titanium(IV) oxide-II (010) surface (space group No. 60), thickness t = 8.4 Å | SCAN | calculated minimum direct band gap 2.944 eV; vs experiment: bulk TiO2 (anatase, I41/amd): smallest direct gap 3.98 eV (experiment quoted from earlier work)
MgGeP2 (space group I-42d), (110) surface, 6.1 Å film | DFT-PBEsol | electron affinity (EA) 4.8 eV